DFT results

When the (110) surface of MgLaSi2 [I41/amd] (4.5 Å film) is calculated with r²SCAN, the DOS within ~0.2 eV of EF is 0.442 states/eV per atom.

We ran r²SCAN on a Ti_{Y} center in hexagonal YPtPdIn [P63mc, hexagonal] (site fraction 1/8) and found that its unit cell dimension a is 4.543 Å, its lattice parameter c is 8.882 Å, its mean distance between the dopant and its 8 nearest neighbours is 2.898 Å and its relative change in volume per atom is -1.647 %.

We ran HSE on a Sb_{As}^{0} center in tetragonal ordered InAs0.25Sb0.75 [I-42m, tetragonal] (supercell size: 32 atoms) and found that its calculated width of the largest electronic gap close to EF is 0.279 eV and its calculated energy of the lowest unoccupied state relative to the highest occupied state is 0.279 eV.

We ran HSE on a Ru_{Rh}^{0} center (next to 2 Pt, 4 Rh and 6 Ru) in monoclinic Ru5Rh4Pt [Pm, monoclinic] (supercell size: 40 atoms) and found that its DOS within ~0.4 eV of EF is 0.882 states/eV per atom.

When a neutral H interstitial in SrPbTeO6 [P312] (27-atom cell) is calculated with HSE (remark: doubtful: a missing or small moment may come from starting with too little spin, or none), the calculated width of the largest electronic gap close to EF is 2.537 eV and the calculated energy of the lowest unoccupied state relative to the highest occupied state is 0.000 eV.

When rhombohedral HfZrSnSe6 [R3, rhombohedral] is calculated with r²SCAN-L, the calculated direct gap Eg,dir is 0.852 eV.

We ran GGA-PBEsol on the (110) surface of Sc3MnNi2 [P4/mmm] (8.8 Å film) and found that its DOS within ~0.2 eV of EF is 0.808 states/eV per atom, its degree of spin polarisation around EF is -15.91 % and its maximum local spin moment is 2.919 Bohr magnetons.

We ran HSE on tetragonal AgIn3Sb2Te2 [P-4m2, tetragonal] and found that its calculated width of the largest electronic gap close to EF is 0.421 eV and its calculated energy of the lowest unoccupied state relative to the highest occupied state is 0.421 eV.

When a Vac_{In}^{0} center (site 2 of 4) in trigonal In2AlN3 [P3m1, trigonal] (36-atom simulation cell, with respect to the elemental phases) is calculated with GGA-PBEsol, the ΔEf is 6.4 eV.

When a P_{Ga} center in delafossite copper gallium oxide (25% P doping) is calculated with r²SCAN, the strong-absorption edge at α = 10 × 10⁴ cm⁻¹ is 2.911 eV, the optical reflectivity at a wavelength of 589 nm is 21.23 %, the index of refraction n for 589 nm light is 2.679, the extinction coefficient k at 589 nm is 0.265, the index of refraction n for 193 nm light is 1.789 and the extinction coefficient k at 193 nm is 0.967.

We ran GGA-PBEsol on a Ni_{Cu} center (site 4 of 4) in trigonal Co2PtCu4Al3 [P3m1, trigonal] (site fraction 1/12) and found that its substitution energy is -0.2 eV.

We ran r²SCAN+rVV10 on monoclinic Ti3Cu2Al4 [C2/m, monoclinic] and found that its calculated Eg is 0.0 eV.

When cubic TiVWMn(110) surface [F-43m, cubic] (t_film = 10.6 Å) is calculated with r²SCAN, the surface energy γ is 2.8 J/m^2.

When a Vac_{Ge}^{0} center (next to 2 Ge and 8 Mo) in triclinic ordered TiMo4Ge1.5Si1.5 [P1, triclinic] (supercell size: 32 atoms) is calculated with GGA-PBEsol (remark: doubtful: it relaxed to a cell whose proportions differ from the given one's by over 8%), the DOS within ~0.4 eV of EF is 0.577 states/eV per atom.

We ran r²SCAN on triclinic ordered BeSn0.5Si0.5Sb0.5As1.5 [P1, triclinic] and found that its directionally averaged hole effective mass (harmonic mean) is 0.176 m_0, its VRH shear modulus G is 48.50 GPa, its Hill Young's modulus EH is 118.1 GPa, its alloy formation enthalpy from the I-4 parent compounds Be2SnSiAs4 and Be2SnSiSb4 is 22.21 meV per atom, its Poisson's ratio νH in the Hill approximation is 0.217 and its isotropic aggregate VP is 5.272 km/s.

We ran PBEsol+DMFT on a Va_{O}^{0} center (next to 2 Al and 1 V) in monoclinic aluminum vanadate [P2/c, monoclinic] (supercell size: 24 atoms) and found that its largest lasting magnetic moment of any d shell in the paramagnetic regime is 0.964 Bohr magnetons and its largest unscreened (instantaneous) d-shell local moment is 1.575 Bohr magnetons.

When rhombohedral LiBaSr3Bi3O12 [R-3m, rhombohedral] is calculated with HSE, the volumetric mass density is 6.950 g/cm³, the ⟨dNN⟩ is 2.220 Å, the unit cell dimension a is 11.87 Å, the lattice parameter c is 7.202 Å, the average nearest-neighbor distance around Ba (CN = 12) is 2.986 Å and the average nearest-neighbor distance around Sr (CN = 12) is 2.950 Å.

We ran HISS on tetragonal Ir4CuGa3(100) surface [I4/mmm, tetragonal] (t_film = 6.4 Å) (remark: doubtful: it includes the strain energy of another functional's geometry) and found that its surface energy γ is 2.1 J/m^2.

When the (010) surface of In2Ga2STe5 [Cm] (4.2 Å film) is calculated with HSE, the VBM depth below vacuum is 6.1 eV.

We ran HSE12s on hexagonal pentacopper silicide [P-62m, hexagonal] and found that its calculated Eg is 0.0 eV.

When a Ge_{Ga} center in tetragonal Ti3Pt2Ga [P4/mmm, tetragonal] (site fraction 1/4) is calculated with vdW-DF2 (remark: doubtful: it includes the strain energy of another functional's geometry), the substitution energy is 0.1 eV.

When a P_{Ge} center (site 3 of 5) in monoclinic Ge5Si2C [Pm, monoclinic] (site fraction 1/20) is calculated with r²SCAN+SOC, the DOS within ~0.4 eV of EF is 0.115 states/eV per atom.

When orthorhombic CdHg2Se2Te [Cmc21, orthorhombic] is calculated with MACE-MPA-0 (machine-learned potential), the E_form is -0.3 eV per atom.

We ran r²SCAN on a Bi_{Sn} center in monoclinic SnGe2Si9 [Cm, monoclinic] (site fraction 1/4) and found that its unit cell dimension a is 17.19 Å, its b is 3.938 Å, its lattice parameter c is 7.888 Å, its mean distance between the dopant and its 4 nearest neighbours is 2.645 Å and its relative change in volume per atom is 0.235 %.

When a freestanding sheet of monoclinic NbWSnS6 [Cm, monoclinic] (layer number N = 1) is calculated with r²SCAN+D3(BJ), the ⟨dNN⟩ is 2.460 Å, the thickness excluding van der Waals radii is 3.190 Å, the unit cell dimension a is 3.357 Å and the b is 17.68 Å.

When a thin (100)-oriented layer of TaRuRhGe (about 8 Å thick, with platinum in place of the outermost rhodium) is calculated with r²SCAN, the calculated Eg is 0.0 eV.

When orthorhombic ordered Zr2Al0.5In0.5 [Amm2, orthorhombic] is calculated with GGA-PBEsol, the DOS within ~0.4 eV of EF is 0.956 states/eV per atom, the VRH shear modulus G is 53.20 GPa, the Hill Young's modulus EH is 137.3 GPa, the alloy formation enthalpy from the P63/mmc parent compounds Zr2In and Zr2Al is 8.978 meV per atom, the Poisson's ratio νH in the Hill approximation is 0.291 and the isotropic aggregate VP is 5.174 km/s.

When a Vac_{La}^{0} center (14-fold site) in orthorhombic La3Pt2Pd2Ge4 [Immm, orthorhombic] (33-atom simulation cell, with respect to the elemental phases) is calculated with GGA-PBEsol, the ΔEf is 4.3 eV.

In the lab, undoped ScVO4 (I41/amd) shows an optical gap of 3.49 eV (77 K, lowest band of the luminescence excitation spectrum). When a Ga_{V} center in zircon scandium vanadate (site fraction 1/8) is calculated with vdW-DF, the calculated width of the largest electronic gap close to EF is 2.530 eV and the calculated energy of the lowest unoccupied state relative to the highest occupied state is 0.000 eV.

When a Lu_{Sc} center (6-fold site) in tetragonal Sc5InAl2 [I4/mcm, tetragonal] (site fraction 1/20) is calculated with HSE, the substitution energy is 0.2 eV.

We ran r²SCAN on orthorhombic Pd2NiTe2(010) surface [Ibam, orthorhombic] (t_film = 5.6 Å) and found that its DOS within ~0.2 eV of EF is 0.575 states/eV per atom.

We ran r²SCAN+rVV10 on a freestanding sheet of rhombohedral Zr3NbS8 [R-3m, rhombohedral] (layer number N = 1) and found that its DOS within ~0.2 eV of EF is 0.428 states/eV per atom.